DFT results

hexagonal Al2LaB (#180) (+1% uniaxial strain along [11-20]) was studied in PET-OMAD-S (machine-learned potential), where its volume equals 18.2 Å³/atom.
A two-dimensional structure of GeP (+0.5% biaxial strain in its plane) was studied in r2SCAN, where its calculated VBM–CBM gap equals 1.89 eV.
Within MS2, HfZrCN (P2/m) (-1.5% uniaxial strain along [001], other dimensions held) is found to have an average DOS within approximately ±0.2 eV of the Fermi level of 0.239 states/eV per atom.
tetragonal ordered PbS0.2Te0.8 (#139) (at 1.5 GPa) was studied in GFN1-xTB (tight binding), where its volume equals 28.3 Å³/atom.
BaAgAs (P63/mmc) was studied in SCAN (remark: doubtful: it includes the strain energy of another functional's geometry), where its ΔE_f equals -0.92 eV per atom.
hexagonal Sn3CuAg2 (#194) was studied in PBEsol, where its volume equals 21.0 Å³/atom.
Within HSE06@PBE, rhombohedral TlGeI3 (#160) is found to have a calculated lowest direct band-gap energy E_dir of 1.304 eV.
Within WC, Ca2GaSn (Amm2) is found to have an average DOS within approximately ±0.2 eV of the Fermi level of 0.321 states/eV per atom and an average v_F of 4.359 10⁵ m/s.
hexagonal MoNbN2 (#194) was studied in rSCAN, where its average DOS within approximately ±0.2 eV of the Fermi level equals 0.312 states/eV per atom.
Ga5Al2P2As5 (R3m) was studied in GFN1-xTB (tight binding), where its volume equals 22.9 Å³/atom.
Within PBEsol, hexagonal Cu2In (#191) (on the lattice of LaCu2) is found to have an average DOS within approximately ±0.2 eV of the Fermi level of 0.406 states/eV per atom, an average v_F of 9.537 10⁵ m/s, a direction-averaged ω_p of 7.830 eV, a bare in-plane plasma frequency ω_p,ab of 7.811 eV, an unscreened plasma frequency along c of 7.867 eV and a directionally averaged resistivity–mean free path product of 8.615 10⁻¹⁶ Ω m².
tetragonal SnPd2Gd2 (#127) was studied in PBE+U, where its total magnetic moment per atom equals 2.92 μB per atom.
V10RuPd4 (P42/mnm) was studied in PBE, where its length of lattice vector a equals 9.414 Å and its c equals 4.770 Å.
rhombohedral ordered AlP0.5As0.5 (#160) was studied in WC, where its aggregate shear-wave velocity V_S equals 3.737 km/s and its θ_D^el equals 441.7 K.
cubic NbZrF6 (#225) (-1.5% biaxial strain in the (001) plane) was studied in PBEsol, where its volumetric mass density equals 3.640 g cm⁻³, its mean nearest-neighbour (NN) spacing equals 2.037 Å, its min. Zr–1NN distance equals 2.029 Å, its longest Zr–X distance (X = first-shell neighbor) equals 2.062 Å and its strain perpendicular to the (001) plane equals 0.235 %.
tetragonal PtK2H4 (#139) was studied in optB88-vdW, where its volume equals 17.9 Å³/atom.
Within GFN1-xTB (tight binding), Mo4Se7Te (Pm) (+4.5% biaxial strain in the (001) plane) (remark: doubtful: it relaxed to a cell whose proportions differ from the given one's by over 8%) is found to have a harmonic mean of the directional hole effective masses of 0.388 m_0, an E_strain of 34.20 meV/atom and an average in-plane stress (tensile positive) of 5.658 GPa.
Within PET-MAD-S 1.6 (machine-learned potential), cubic InIrAs (#216) is found to have a ΔE_f of -0.14 eV per atom.
rock salt NbC (#225) (at 10 GPa) was studied in PET-OMat-S (machine-learned potential), where its volume equals 11.1 Å³/atom. Experimentally, NbC (Fm-3m) at ambient pressure has a volume of 11.16 Å³/atom (diffraction).
Within LDA, orthorhombic SnS (#62) is found to have a volume of 23.0 Å³/atom. Experimentally, it has a volume of 24.19 Å³/atom (diffraction).
A two-dimensional structure of WTe2 (-1.6% uniaxial strain in its plane, at right angles to a shortest lattice vector) was studied in CHGNet 0.3.0 (machine-learned potential) (remark: without LO-TO splitting), where its highest phonon wavenumber at q = 0 (without LO–TO splitting) equals 198 cm^-1.
cubic GaAg (#221) was studied in r2SCAN, where its volume equals 17.4 Å³/atom. In the lab, it shows a volume of 15.94 Å³/atom (diffraction).
wurtzite ZnTe (+1.6% biaxial strain in the (0001) plane) was studied in bond-order (force field), where its volume equals 27.9 Å³/atom. Measurements on unstrained ZnTe (P63mc) find a volume of 27.59 Å³/atom (diffraction).
A two-dimensional structure of W3S4Se2 was studied in PBE (remark: doubtful), where its CBM depth below vacuum equals 3.34 eV.